Calculated properties

| crystal | symmetry | case | functional | result | experimental value |
|---|---|---|---|---|---|
| ScFe$_{2}$AlO$_{6}$ (scandium iron aluminum oxide) | P4/mmm, no. 123 | - | PBEsol | cell volume per atom 9.9 Å^3/atom | - |
| Ag-Pd-Sn compound Ag$_{3}$Pd$_{3}$Sn$_{2}$ | R3m, no. 160 | - | WC | DOS within ~0.2 eV of E$_{F}$ 0.339 states/eV per atom | - |
| AgGaSe$_{2}$O$_{8}$ | C2/m, no. 12 | +3.6% [001] uniaxial strain, lateral dimensions fixed | HSE06 | theoretical bandgap energy 3.49 eV | - |
| KPF$_{6}$ | R$\bar{3}$, no. 148 | sheared by +5.4% between the [0001] and [11$\bar{2}$0] axes | HSE06 | theoretical smallest direct gap 9.733 eV; directionally averaged hole effective mass (harmonic mean) 4.495 m_e; ΔE vs. the undeformed cell 0.885 meV per atom; shear component of the stress tensor 0.378 GPa | - |
| Hf2InTe4 | P2/m | +1% uniaxial strain along [010] | SCAN+rVV10 | theoretical bandgap energy 0.00 eV | - |
| C$_{34}$H$_{20}$F$_{4}$O$_{2}$ | P$\bar{1}$, no. 2 | pressure: 4.5 GPa | r²SCAN+D3(BJ) | cell volume per atom 8.2 Å^3/atom | C34H20F4O2 (P-1) at ambient pressure: volume 10.09 Å³/atom (93 K, diffraction) |
| Ag-Cu compound Ag$_{9}$Cu | C2/m, no. 12 | +2% [001] uniaxial strain | r2SCAN | distance from Ag to its farthest first-shell neighbor 3.102 angstrom; average lateral strain -0.774 % | - |
| alpha-Zr | P63/mmc | - | EAM (force field) | cell volume per atom 23.2 Å^3/atom | volume 23.28 Å³/atom (diffraction) |
| Ru-Rh-Co compound Ru$_{4}$Rh$_{3}$Co | Pm, no. 6 | - | PBEsol | magnetic moment 0.21 Bohr magnetons per atom | - |
| Hf$_{3}$Ti$_{3}$CoSeS | P$\bar{6}$, no. 174 | - | MACE-MPA-0 (machine-learned potential) | cell volume per atom 16.5 Å^3/atom | - |
| ScNbBi | I4/mmm | - | PBEsol | DOS within ~0.2 eV of E$_{F}$ 0.715 states/eV per atom | - |
| MnCr3Te4 | P-42m | - | PET-OMat-S (machine-learned potential) | cell volume per atom 30.6 Å^3/atom | - |
| ZnGeO$_{3}$ ilmenite | - | - | r2SCAN | electron band mass 0.25 m_e | - |
| V3IrRh | Cmmm | - | PET-OMat-S (machine-learned potential) | cell volume per atom 13.8 Å^3/atom | - |
| Li$_{4}$Ga$_{4}$Se$_{7}$Te | P3m1, no. 156 | - | r²SCAN+D3(BJ) | DOS within ~0.4 eV of E$_{F}$ 0.333 states/eV per atom | - |
| Pb2SeS | P4/mmm | -1.5% biaxial strain in the (001) plane | r2SCAN | perpendicular strain ε$_{⊥}$ along the (001) normal 0.366 % | - |
| Sc2CdS4 | Fd-3m | - | LDA | electron band mass 0.21 m_e | - |
| SrCaSe4 | P4/nbm | on the lattice of SrCaTe4 | GW (G0W0 from r²SCAN) | theoretical bandgap energy 2.28 eV | - |
| C$_{22}$H$_{14}$N$_{2}$ | P2$_{1}$/c, no. 14 | pressure: 4 GPa | HSE06+D3 | electron band mass 1.10 m_e | - |
| Ba$_{2}$CoB$_{2}$O$_{6}$ | R$\bar{3}$m, no. 166 | - | SOGGA | magnetic moment 0.27 Bohr magnetons per atom | - |
| La2Ir3GaSi4 | P-4m2 | at 1.5 GPa | PBEsol | DOS within ~0.2 eV of E$_{F}$ 0.640 states/eV per atom | - |
| Ag$_{2}$Zn$_{2}$AlGaSe$_{6}$ | P1, no. 1 | -1.5% [010] uniaxial strain | r2SCAN | electron band mass 0.13 m_e | - |
| stannite Cu2ZnSiS4 | I-42m | - | evGW0@r²SCAN | theoretical smallest direct gap 2.222 eV | Cu2ZnSiS4 (wurtz-stannite, Pmn21): smallest direct gap 3.32 eV (300 K) |
| KLaTi2O6 | Amm2 | - | MACE-MPA-0 (machine-learned potential) | cell volume per atom 12.2 Å^3/atom | - |